Computed values

Calculations on the rhombohedral AsB2Sb (11-20) surface (R3m, #160) (thickness t = 8.9 Å) with WC yield a calculated bandgap energy of 0.23 eV. Calculations on the neutral V_Zn defect (site 1 of 3) in trigonal CdO4Zn3 (P3m1, #156) (simulation box of 32 atoms) with GGA-PBE (remark: doubtful: the moment doesn't fit the electron count, so bands are partly filled on this k-mesh) yield a calculated largest energy gap near the Fermi level of 0.252 eV and a calculated gap between the highest occupied and lowest unoccupied levels of 0.000 eV. When CdO4Zn3 (alloy, P63mc) is measured, the band gap is 2.46 eV (film, near-band-edge luminescence). With SevenNet-l3i5 (machine-learned potential), we obtain for the rhombohedral Cu3InO2 (0001) surface (R-3m, #166) (thickness t = 9.7 Å) a specific surface energy of 0.19 J/m^2. With r²SCAN, we obtain for the cubic OZn (1 1 0) surface (F-43m, #216) (thickness t = 6.4 Å) a specific surface energy of 1.15 J/m^2. With MACE-MPA-0 (machine-learned potential), we obtain for a neutral Si vacancy (site 3 of 5) in GeSi7 (Amm2) (32-atom cell, Si-rich) an E_form of 2.25 eV. Calculations on the F_O defect (site 2 of 4) in orthorhombic BaO6SrTi2 (Amm2, #38) (F doping level: 16.7%) with WC yield a calculated largest energy gap near the Fermi level of 2.159 eV and a calculated gap between the highest occupied and lowest unoccupied levels of 0.000 eV. Experimentally, Ba0.5Sr0.5TiO3 (alloy, Pm-3m) has an optical gap of 3.2 eV (film, spin-coated at 8000 rpm on Si, annealed at 850 C, Tauc plot from reflectance). Calculations on the Ag_Pt defect in orthorhombic As2PdPtSr (Cmme, #67) (1/6 substitution) with GGA-PBEsol yield a density of electronic states g(E) within roughly 0.4 eV on either side of the Fermi level of 0.452 states/eV per atom. Calculations on the (110) surface of RuRh2CoAl4 (P4mm) (8.3 Å film) with GGA-PBEsol yield a density of electronic states g(E) within roughly 0.2 eV on either side of the Fermi level of 0.627 states/eV per atom. With GGA-PBEsol, we obtain for the orthorhombic In2NP (1 1 0) surface (Pmc2_1, #26) (thickness t = 6.6 Å) a specific surface energy of 0.68 J/m^2. With HSEsol, we obtain for trigonal SSeSn (P3m1, #156) a calculated direct band gap of 1.536 eV. Calculations on Sc substituting for Zr in C15 ZrV2 (Fd-3m) (1 in 8) with vdW-DF-C09 yield a density of electronic states g(E) within roughly 0.4 eV on either side of the Fermi level of 1.925 states/eV per atom. Calculations on the neutral V_O defect (site 4 of 5) in monoclinic O7Sc2SiTi (Cm, #8) (simulation box of 33 atoms) with GGA-PBE yield a mean outward relaxation of the nearest neighbours around the defect of -0.010 Å and a maximum atomic displacement in the host lattice of 0.220 Å. With SevenNet-0 (machine-learned potential), we obtain for chalcopyrite As2CdGe a K_0 of 49 GPa. When it is measured, the bulk modulus is 69.9 GPa (from the measured elastic constants of Hailing et al. 1982). Calculations on the neutral V_Te defect (next to 3 Sb) in rhombohedral GeSb2Te4 (R3m, #160) (28-atom supercell, elemental reference states) with PET-MAD-S 1.6 (machine-learned potential) (remark: doubtful: it includes the strain energy of another functional's geometry) yield an E_form of 1.32 eV. With GGA-PBEsol, we obtain for the rhombohedral FeLiO2 (11-20) surface (R-3m, #166) (thickness t = 8.4 Å) a net spin moment of 0.58 μB/atom. Calculations on a sheet of hexagonal BN (P-6m2, #187) (4L) with rVV10 yield a cleavage energy E_cl of 0.47 J/m^2. With GGA-PBEsol, we obtain for a (0001) film of Al2O3 (about 9 Å thick, with V for the outermost Al) a vacuum work function of 3.35 eV. With GLLB-SC, we obtain for the rutile GeO2 (1 0 0) surface (thickness t = 6.6 Å) a calculated bandgap energy of 4.54 eV. In the lab, bulk GeO2 (rutile, P42/mnm) shows a band gap of 4.68 eV (10 K, optical absorption). With LDA, we obtain for the As_S defect in a sheet of Al4SSeTe2 (1/4 substitution) (remark: doubtful) an ionization potential of 5.32 eV. With r²SCAN, we obtain for the orthorhombic As2Ga3P (0 1 0) surface (Imm2, #44) (thickness t = 6.0 Å) an ionization potential of 5.47 eV. Calculations on orthorhombic AlAuSe2 (Pmn2_1, #31) with PBE+D3(BJ) yield a cell volume per atom of 23.3 Å3/atom. Calculations on the neutral V_Al defect in zincblende AlAs (simulation box of 32 atoms) with r²SCAN (remark: doubtful: the moment doesn't fit the electron count, so bands are partly filled on this k-mesh) yield a calculated largest energy gap near the Fermi level of 1.348 eV and a calculated gap between the highest occupied and lowest unoccupied levels of 0.000 eV. Measurements on undoped AlAs (cubic, F-43m) find a band gap of 2.16 eV (indirect). With GGA-PBE, we obtain for monoclinic Te4TiZn (P2/m, #10) a density of electronic states g(E) within roughly 0.4 eV on either side of the Fermi level of 0.481 states/eV per atom. With r²SCAN, we obtain for the (110) surface of Heusler LiPd2Ga (Fm-3m) (10.5 Å film) a calculated bandgap energy of 0.00 eV.